First-principles data

Formula, Symmetry, Case, Functional, Remark, Result, experimental value
TiTa4NbC6, P3m1, -, optB86b-vdW, -, formation energy per atom -0.74 eV per atom, -
BaSnTe, P-6m2, -, N12, -, calculated energy gap 0.00 eV, -
Hg5S3SeTe, R3m, same cell size and shape as Cd5S3SeTe, r²SCAN, -, frequency of the lowest Γ-point optical mode (negative values denote imaginary frequencies) 11.24 cm⁻¹, -
3R-NbS2, R3m, sheared by +2.25% between the [11-20] and [1-100] axes, HSE06+D3(BJ), without LO-TO splitting, highest optical phonon frequency at Γ 412 cm⁻¹, "unstrained NbS2 (3-layer polytype, R3m): highest zone-centre phonon = 450 cm⁻¹ (Raman spectroscopy)"
RuPt2, C2/m, -, PBEsol, -, average volume per atom 14.4 Å^3/atom, -
chalcostibite CuSbS2, Pnma, -, r2SCAN+D3(BJ), -, average volume per atom 20.4 Å^3/atom, volume = 20.70 Å³/atom (diffraction)
YZn2GaAl, Imm2, -, rMS-RPBEl, doubtful: it includes the strain energy of another functional's geometry, formation energy per atom -0.47 eV per atom, -
Cs2AuI, Cmcm, -, HSE06, doubtful: it relaxed to a cell whose proportions differ from the given one's by over 8%, formation energy per atom -0.99 eV per atom, -